Within DFT (PBEsol), a (001)-oriented LiFeSn2O6 surface in C2/c, monoclinic (film thickness 11.0 Å) (remark: not the ground state; doubtful: the result may have an error that comes from the set-up or the analysis) is found to have a highest spin moment of any atom of 3.809 Bohr magnetons.
Within MACE-MPA-0 (machine-learned potential), Ba8La in I4/mmm, tetragonal is found to have an elastic stiffness c44 of 8.17 GPa, a Poisson's ratio from the Hill-averaged bulk and shear moduli of 0.282, a longitudinal wave velocity of the polycrystalline aggregate of 2.278 km/s, a vt (polycrystal) of 1.256 km/s and a θD from the mean sound velocity of 107.2 K.
a (101)-oriented Ca4Mg surface in I4/m, tetragonal (film thickness 11.1 Å) was studied in r2SCAN+rVV10, where its mean density of states in a window of roughly ±0.2 eV centred on EF equals 1.123 states/eV per atom.
The neutral point defect V_Li in LiTiIrSi in F-43m, cubic (64 atoms per supercell, pure elements as reference) was studied in DFT (PBEsol), where its formation energy E_f equals 1.09 eV.
Within HSE06 hybrid DFT, the point defect Cu_Cd (next to 3 S and 1 Se) in ordered Mg0.25Cd0.75S0.75Se0.25 in P1, triclinic (1 out of 12) is found to have a substitutional energy of 1.66 eV.
A (001) film of Hf2CoNi6 (film thickness ~12 Å, plane indexed on the ordered lattice) was studied in WC, where its mean density of states in a window of roughly ±0.2 eV centred on EF equals 1.112 states/eV per atom, its near-EF spin polarization equals -25.15 % and its highest spin moment of any atom equals 0.705 Bohr magnetons.
Within DFT (PBEsol), the point defect Ni_Cu (6-fold site) in SrPtCu4 in P-6m2, hexagonal (1 out of 24) is found to have a substitutional energy of 0.23 eV.
The neutral point defect V_Zn (site 2 of 3) in Ba2Au3Zn4Ge in P-4m2, tetragonal (30 atoms per supercell, pure elements as reference) was studied in DFT (PBEsol), where its formation energy E_f equals 0.72 eV.
The point defect P_C (next to 3 Mo and 1 Si) in MoSi2C3 in P63mc, hexagonal (1 out of 24) was studied in OFR2 (remark: doubtful: it includes the strain energy of another functional's geometry), where its substitutional energy equals -0.24 eV.
Within PET-OMat-S (machine-learned potential), the neutral point defect Ge_i in GeSi2 in Pm, monoclinic (supercell size: 24 atoms, chemical potential limit: Si-rich) is found to have a formation energy E_f of 3.46 eV.
Within DFT (PBEsol), MgTi2C in P63/mmc, hexagonal is found to have a computed band-gap energy of 0.00 eV.
a (001)-oriented Pt2Ni surface in I4/mmm, tetragonal (film thickness 11.0 Å) was studied in rVV10 (remark: doubtful), where its magneto-crystalline anisotropy energy per atom (positive values indicate an easy axis) equals -0.286 meV per atom and its MAE per unit area of the film (positive for easy axis) equals -3.542 mJ/m².
Within r2SCANh, Bi substituting for Nb in GdNbO4 in C2/c (1 in 4) is found to have a computed width of the largest electronic gap close to EF of 3.428 eV, a computed gap between the highest occupied and lowest unoccupied levels of 3.428 eV, a total spin moment ms of the cell of 28 Bohr magnetons and a highest spin moment of any atom of 6.949 Bohr magnetons. Experiment gives undoped GdNbO4 (monoclinic fergusonite, C2/c) a band gap of 4.93 eV (powder, UV-vis diffuse reflectance).
a (11-20)-oriented A-type Gd2O3 surface (film thickness 7.4 Å) was studied in DFT (PBEsol), where its mean nearest-neighbour distance equals 2.187 Å, its vertical distance between the film's topmost and bottommost nuclei equals 5.746 Å and its shortest interatomic contact equals 2.113 Å.
The neutral point defect V_Ni (site 2 of 2) in Pd2Ni2AgIn5 in P3m1, trigonal (30-site supercell) was studied in HISS, where its mean density of states in a window of roughly ±0.4 eV centred on EF equals 0.312 states/eV per atom.
Hf3ZrNi4Ga2BiSb in C2 was studied in r2SCAN meta-GGA, where its hole effective mass (harmonic mean over directions) equals 0.544 m_e and its Hf3ZrNi4Ga2Sb2–Hf3ZrNi4Ga2Bi2 mixing energy (C2 endmembers as reference) equals 2.002 meV per atom.